Calculated properties

We ran DFT (PBEsol) on rhombohedral barium titanium oxide ((0001) biaxial strain, ε = +4.5%) and found that its volume is 13.9 Å³ per atom. Measurements on unstrained BaTiO3 (R3m) find a volume of 12.83 Å³/atom (diffraction).
We ran DFT-LDA on KMgYN₂ (P4̄m2, tetragonal) (at p = 1 GPa) and found that its hole mass (harmonic mean over directions) is 2.156 m_e.
We ran PET-OMat-S (machine-learned potential) on a 2D sheet of cupric bromide (remark: without LO-TO splitting) and found that its highest zone-center phonon is 234 cm⁻¹.
When BeLa₃PS₄ (P4̄3m, cubic) ((111) biaxial strain, ε = +1.2%) is calculated with DFT (PBEsol), the energy relative to the unstrained cell is 2.578 meV/atom and the mean in-plane stress, positive in tension is 1.419 GPa.
We ran revPBE on scandium orthoaluminate (R32, rhombohedral) (at p = 8 GPa) and found that its electron effective mass is 1.91 electron masses.
When BaCoNiAs₂ (I4̄m2, tetragonal) is calculated with DFT (PBEsol) (remark: doubtful), the magnetic moment is 0.14 μB per atom.
When MnRhIn₂ (Fm3̄m, cubic) (at p = 3 GPa) is calculated with DFT (PBE), the lattice constant a is 6.491 Å, the density is 9.409 g/cm³, the mean distance to the nearest neighbour is 2.811 Å and the mean distance from the In site to its 8 nearest neighbours is 2.811 Å.
We ran PET-OMat-S (machine-learned potential) on A15 triniobium germanide (+2% biaxial strain in (110), no Poisson relaxation) and found that its energy relative to the unstrained cell is 14.47 meV/atom and its mean in-plane stress, positive in tension is 6.347 GPa.
We ran DFT (PBEsol) on ordered GaP₀.₅Sb₀.₅ (P4̄m2, tetragonal) (cell parameters taken from In₂PSb) (remark: doubtful) and found that its bulk modulus is 15 GPa.
When ordered Si₀.₇₅Sn₀.₂₅ (P4̄m2, tetragonal) is calculated with GFN1-xTB (tight binding), the volume is 24.1 Å³ per atom.
When ordered InSe₀.₇₅S₀.₂₅ (R3m, rhombohedral) is calculated with PBE+D3(BJ) (remark: doubtful: the gap is so narrow that the bands may be inverted), the electron effective mass is 0.06 electron masses.
When InGaSSe (R3m) (-1.6% biaxial strain in the (0001) plane) is calculated with MACE-MPA-0+D3(BJ) (machine-learned potential), the energy relative to the unstrained cell is 4.637 meV/atom and the mean in-plane stress, positive in tension is -1.826 GPa.
When BaHfInGe₂ (Cmmm, orthorhombic) is calculated with PW91, the density of states within about 0.2 eV of the Fermi level is 0.392 states/eV per atom.
We ran DFT (PBEsol) on ZrSi2CGe2 (P3m1) and found that its density of states within about 0.2 eV of the Fermi level is 0.471 states/eV per atom.
We ran DFT (PBEsol) on lead difluoride (P4₁2₁2, tetragonal) (cell parameters taken from SnF₂) and found that its static dielectric constant is 20.3. In the lab, unstrained PbF2 (cubic, Fm-3m) shows a static permittivity of 29.3 (temperature doubtful, printed as about 20 K).
We ran DFT (PBEsol) on copper monoselenide (Fm3̄m, cubic) and found that its volume is 16.1 Å³ per atom. Experiment gives CuSe (P63/mmc) a volume of 19.31 Å³/atom (diffraction).
When clinopyroxene calcium magnesium disilicate ((001) biaxial strain, ε = +1%) is calculated with HSE06@PBE, the theoretical band gap is 7.14 eV.
We ran DFT (PBE) on MgHfO3 (C2/m) and found that its hole mass (harmonic mean over directions) is 3.024 m_e, its shear modulus (Hill average) is 38.56 GPa, its Young's modulus (Hill average) is 102.1 GPa, its Poisson's ratio (Hill average) is 0.323 and its longitudinal speed of sound in a polycrystal is 4.816 km/s.
When TiTa₃O₈ (P2/m, monoclinic) is calculated with rVV10, the theoretical band gap is 0.00 eV.
When CsW2N6 (Fd-3m) is calculated with PET-MAD-S 1.6 (machine-learned potential), the volume is 17.7 Å³ per atom.
We ran r2SCAN meta-GGA on Cd₄ZnHgTe₆ (Pm, monoclinic) (+0.75% [010] uniaxial strain) and found that its lattice constant a is 7.922 Å, its lattice constant b is 4.616 Å, its lattice constant c is 11.22 Å, its density is 5.994 g/cm³, its mean distance to the nearest neighbour is 2.777 Å and its shortest distance from Te to its first shell of neighbours is 2.659 Å.
We ran DFT (PBE) on ruthenium metal (Fm3̄m, cubic) and found that its volume is 13.8 Å³ per atom. When Ru (P63/mmc) is measured, the volume is 13.57 Å³/atom (diffraction).
We ran DFT (PBEsol) on germanium(IV) nitride (P31c, trigonal) (-2.4% biaxial strain in (0001), no Poisson relaxation) and found that its static dielectric constant is 10.1. Measurements on Ge3N4 (amorphous) find a static permittivity of 8 (CVD film).
When ordered Cd₀.₅Zn₀.₅ (Fd3̄m, cubic) is calculated with DFT (PBE), the density of states within about 0.2 eV of the Fermi level is 0.375 states/eV per atom and the mean Fermi velocity is 15.31 10⁵ m/s.